Simulation summary

| Crystal | Space group | System | experiment | Functional | Remark | Result |
|---|---|---|---|---|---|---|
| AlBN₂ | P3m1 | - | - | rev-vdW-DF2 | - | lattice constant a 2.799 Å; lattice constant c 14.41 Å; density 3.353 g/cm³; mean distance to the nearest neighbour 1.716 Å |
| ordered InSb₀.₅As₀.₅ | P-4m2 | - | - | SevenNet-0 (machine-learned potential) | - | volume 33 Å³ per atom |
| nickel(II) tungstate (NiWO₄) | Cmmm | spins alternating (110) planes | - | rev-vdW-DF2 | - | density 8.046 g/cm³; mean distance to the nearest neighbour 1.936 Å |
| ordered Hf₀.₅Ti₀.₅N | P4/mmm | at 5 GPa | - | r2SCAN+rVV10 | - | theoretical band gap 0.0 eV |
| Pb2CGe | P-4m2 | - | - | PBE+D3(BJ) | - | volume 25 Å³ per atom |
| ordered Sn₀.₁₂₅Ge₀.₈₇₅ | Cm | at 0.5 GPa | - | GFN1-xTB (tight binding) | - | density of states within about 0.2 eV of the Fermi level 0.025 states/eV per atom |
| Mn₂Fe₃Ni₇ | Fmmm | +0.5% biaxial strain in the (001) plane | - | r2SCAN | - | theoretical band gap 0.0 eV |
| fluorite calcium fluoride | - | +1.2% biaxial strain in the (001) plane | unstrained CaF2 (Fm-3m): band gap 12.0 eV (298 K) | GW (G0W0 from PBE) | - | theoretical band gap 10.4 eV |
| YInFe₂O₆ | R32 | - | - | PBEsol | - | volume 10 Å³ per atom |
| Li₂AsCl | P-6m2 | at 2 GPa | - | PBEsol | doubtful | density of states within about 0.2 eV of the Fermi level 0.089 states/eV per atom |
| CsCrP₂Se₇ | C2 | - | - | MACE-MPA-0 (machine-learned potential) | - | volume 31 Å³ per atom |
| FeB-type titanium monosilicide | - | - | - | PET-OMAD-S (machine-learned potential) | - | volume 15 Å³ per atom |
| SnCdSeTe | R3m | on the lattice of SnGeSeTe | - | LDA | without LO-TO splitting | highest zone-center phonon frequency 138 cm⁻¹ |
| ordered Ta₀.₅Nb₀.₅VO₅ | Pm | +2% uniaxial strain along [010], other dimensions held | - | PBE | - | mean electron effective mass 2.51 electron masses |
| Cu₄AlVO₈ | P2/m | - | - | PBE | - | volume 10 Å³ per atom |
| Ba₂NiZn₂F₁₀ | C2/m | - | - | PBE+U | - | volume 14 Å³ per atom |
| Ga₂Cu | Fm-3m | - | - | PBE | - | density of states within about 0.2 eV of the Fermi level 0.324 states/eV per atom; mean Fermi velocity 12.14 10⁵ m/s |
| O1-nickel dioxide | P-3m1 | -0.5% biaxial strain in the (0001) plane | - | PBE+D3(BJ) | - | strain normal to the (0001) plane 0.433 % |
| ordered In₀.₇₅Al₀.₂₅Sb₀.₇₅As₀.₂₅ | Pm | - | - | HSE06 | doubtful: the step to a band edge, which was taken from another method's bands, may not hold here | theoretical band gap 0.0 eV |
| W₂CoPtP₂ | Pmn2₁ | -1.5% biaxial strain in the (001) plane | - | PET-MAD-S 1.6 (machine-learned potential) | - | volume 13 Å³ per atom |
| ordered In₀.₂₅Al₀.₇₅N | Pm | - | - | SCAN | - | theoretical band gap 2.6 eV |
| metacinnabar (mercuric sulfide) | - | - | HgS (cinnabar, P3121): longitudinal speed of sound 2.4 km/s, transverse speed of sound 1.27 km/s; HgS (phase not stated): Debye temperature 152 K (calorimetric, extrapolated to 0 K) | PBEsol | - | longitudinal speed of sound in a polycrystal 3.257 km/s; transverse speed of sound in a polycrystal 1.417 km/s; elastic Debye temperature 161.9 K |
| Al₂ZrO₅ | Cmcm | - | - | PBEsol | - | formation energy -3.2 eV per atom |
| Zn2PbBi | Pm | - | - | PBEsol+D3 | - | density of states within about 0.2 eV of the Fermi level 0.414 states/eV per atom; mean Fermi velocity 9.419 10⁵ m/s |
| Ru₇Pt₃ | Amm2 | -2.4% uniaxial strain along [001] | - | PBEsol | - | volume 14 Å³ per atom |
| half-Heusler HfNiSi | - | - | - | SCAN | - | lowest optical phonon at the zone centre (negative if imaginary) 242.2 cm⁻¹ |
| Fe2Pt3Ni3 | Cmmm | - | - | WC | - | density of states within about 0.2 eV of the Fermi level 0.824 states/eV per atom; spin polarisation near the Fermi level -54.19 %; largest spin moment on one atom 3.052 μB |
| scandium tantalate (ScTaO₄) | I4₁/a | +1.12% shear strain between [110] and [001] | - | MACE-MPA-0 (machine-learned potential) | - | energy relative to the unstrained cell -0.219 meV/atom; shear stress -0.546 GPa |
| ordered In₀.₆Ga₀.₂Al₀.₂P₀.₄As₀.₆ | Cm | - | - | LDA | - | theoretical smallest direct gap 0.232 eV |
| LiGaC | P6₃/mmc | - | - | PBE | without LO-TO splitting | highest zone-center phonon frequency 636 cm⁻¹ |
| T′-neodymium cuprate | - | - | ordered moment 1.3 μB (for Nd, 0.4 K, neutron diffraction) | PBE | - | density of states within about 0.2 eV of the Fermi level 1.427 states/eV per atom; spin polarisation near the Fermi level 94.28 %; largest spin moment on one atom 2.787 μB |
| Ta₂NbN₃ | P-6 | +2% biaxial strain in the (10-10) plane, other dimensions held | - | LDA | - | theoretical band gap 0.0 eV |